Calculated properties

According to PBE+D3(BJ), ZrSeTe (space group P-6m2, #187) has a N(E) within ~0.4 eV of EF of 0.548 states/eV per atom.
At the DFT-PBE level, N substituting for O (next to 2 Hf and 1 Sn) in HfSnO4 (space group Cmmm) (1 in 16) shows a calculated largest spacing between adjacent energy levels near the Fermi level of 0.975 eV and a calculated HOMO-LUMO gap of 0.975 eV.
According to rev-vdW-DF2, the neutral V(Se) defect (site 1 of 7) in TiPt3SSe7 (space group Pm, #6) (relative to the pure elements, supercell of 24 atoms) (remark: doubtful: it includes the strain energy of another functional's geometry) has a formation energy of 1.6 eV.
At the DFT-PBEsol level, the AuSn2Sb2 (001) surface (space group C2/c, #15) (9.8 Å thick film) shows a mean nearest-neighbor separation of 2.759 Å, a separation of the film's two opposite outermost atomic planes of 8.370 Å and a closest atom–atom distance of 2.749 Å.
According to DFT-r2SCAN, ThPt2Si2 (space group P4/nmm) has a lattice parameter a of 4.276 Å and a unit cell dimension c of 9.804 Å. In the lab, it shows a = 4.255, c = 9.784 Å (diffraction).
At the DFT-PBEsol level, Ta substituting for Ti in Ti2CuZnSi4 (space group P-4m2) (12.5% Ta) shows a N(E) within ~0.4 eV of EF of 0.229 states/eV per atom.
At the r2SCAN+rVV10 level, the ordered InAs0.5P0.5 (11-20) surface (space group P3m1, #156) (6.3 Å thick film) shows an ionisation energy of 5.6 eV.
At the DFT-PBE level, the LaCu2Ge2 (100) surface (space group I4/mmm, #139) (6.4 Å thick film) shows a surface formation energy of 1.3 J/m².